DFT results

Within HSE06+D3(BJ), guanajuatite (bismuth selenide) is found to have a calculated band gap Eg of 1.4 eV. When Bi2Se3 (phase not stated) is measured, the band gap is 0.3 eV (direct). Within r2SCAN, ordered Zr₀.₅Hf₀.₅N in R-3m (on the lattice of YHfN2) is found to have a ⟨dNN⟩ of 2.320 angstrom and an average nearest-neighbor distance at the 6-coordinate Zr site of 2.395 angstrom. rubidium niobate in R3m was studied in MS-PBEl, where its cell volume per atom equals 14 Å^3/atom. Experiment gives RbNbO3 (P-1) a volume of 17.27 Å³/atom (diffraction). Within PET-OMAD-S (machine-learned potential), Lu2ScZrP4 in P2/m is found to have a Voigt–Reuss–Hill shear modulus of 52.93 GPa, a Hill-averaged Young's modulus of 134.4 GPa, a Poisson's ratio from the Hill-averaged bulk and shear moduli of 0.269, an isotropic aggregate VP of 5.013 km s⁻¹, an aggregate shear-wave velocity VS of 2.817 km s⁻¹ and an elastic-constant Debye temperature TD of 349.8 K. HfCuIn intermetallic in P6₃mc was studied in PET-OMat-S (machine-learned potential), where its Voigt–Reuss–Hill shear modulus equals 55.18 GPa, its Hill-averaged Young's modulus equals 140.7 GPa, its elastic stiffness constant C11 equals 182.5 GPa, its elastic stiffness constant C12 equals 72.53 GPa, its elastic stiffness constant C13 equals 75.95 GPa and its elastic stiffness constant C33 equals 131.7 GPa. delafossite silver aluminate in R-3m (+4.5% shear strain between [0001] and [11-20]) was studied in r2SCAN, where its static dielectric constant κ equals 10. Within HSE06, In3GaAs3P in Pmm2 is found to have a cell volume per atom of 26 Å^3/atom. Sc₃Co₆ZnIn₂ intermetallic in C2/m was studied in HSE06, where its calculated band gap Eg equals 0.0 eV. Lu₂Sn intermetallic in P6₃/mmc was studied in optB88-vdW, where its calculated band gap Eg equals 0.0 eV. Within PBEsol, the titanium nickel germanide TiNiGe in Pnma is found to have a Voigt–Reuss–Hill shear modulus of 91.06 GPa, a Hill-averaged Young's modulus of 232.6 GPa, a Poisson's ratio from the Hill-averaged bulk and shear moduli of 0.277, an isotropic aggregate VP of 6.340 km s⁻¹, an aggregate shear-wave velocity VS of 3.522 km s⁻¹ and an elastic-constant Debye temperature TD of 490.3 K. InGaSSe in Cm was studied in r2SCAN+D3(BJ), where its mh* (harmonic average over directions) equals 0.265 m_e. Within WC, V₅Al intermetallic in Cmmm (at 20 GPa) is found to have a N(E) within ~0.2 eV of EF of 0.960 states/eV per atom. gold(III) phosphate in I-4 (on the lattice of AuAsO4) was studied in HSE06, where its calculated band gap Eg equals 2.9 eV. Cd5OS4 in I-4m2 was studied in LDA, where its elastic-constant Debye temperature TD equals 214.0 K. Within vdW-DF2, SrSnWO6 in P312 is found to have a Voigt–Reuss–Hill shear modulus of 39.58 GPa, a Hill-averaged Young's modulus of 102.9 GPa, an elastic stiffness constant C11 of 193.3 GPa, an elastic stiffness constant C12 of 98.94 GPa and an elastic stiffness constant C13 of 47.52 GPa. Hf₅Hg intermetallic in P4/mmm was studied in r2SCAN, where its N(E) within ~0.2 eV of EF equals 1.056 states/eV per atom. Within HSE06, BaAgZnAs2 in I-4m2 (on the lattice of BaCuZnAs2) is found to have a N(E) within ~0.2 eV of EF of 0.328 states/eV per atom. MgP₄O₈ in P-1 was studied in r2SCAN+D3(BJ)-ATM (remark: doubtful), where its effective mass of electrons equals 6.44 m_e. Within SCAN, ordered In₀.₂₅Al₀.₇₅Sb in P-4m2 (on the lattice of GaAl3Sb4) is found to have an effective mass of electrons of 0.33 m_e. Within PBEsol, MoTi₂SiC₄ in P3m1 is found to have a formation energy of 0.0 eV/atom. Te₂P₂S in R-3m was studied in HSE06+D3, where its density equals 5.138 g/cm^3, its ⟨dNN⟩ equals 2.615 angstrom, its unit cell dimension a equals 3.721 angstrom, its cell length c equals 28.24 angstrom and its average nearest-neighbor distance at the 6-coordinate P site equals 2.621 angstrom. Sc2AgIn in Fm-3m was studied in HISS, where its calculated band gap Eg equals 0.0 eV. Sr₃AsBi in Pmmn was studied in TPSS, where its calculated direct band gap equals 0.823 eV. Ag2GaBSeS3 in P1 was studied in HSE06 (remark: doubtful), where its mh* (harmonic average over directions) equals 0.768 m_e.